Calculated properties

Sr5N2SeS [Cm]
functional: r2SCAN
calculated band-gap energy: 1.07 eV

Nb2CuSb3 [P-4m2, No. 115]
functional: AM05
calculated band-gap energy: 0.00 eV

XeC2O4F2 [C2/m], -4.5% biaxial strain in the (100) plane
functional: HSE12
calculated band-gap energy: 5.26 eV

AgAlS2 [Pna21]
functional: r²SCAN+SOC
calculated band-gap energy: 2.65 eV
lab value: AgAlS2 (I-42d): band gap = 3.13 eV (single crystal, room-temperature gap)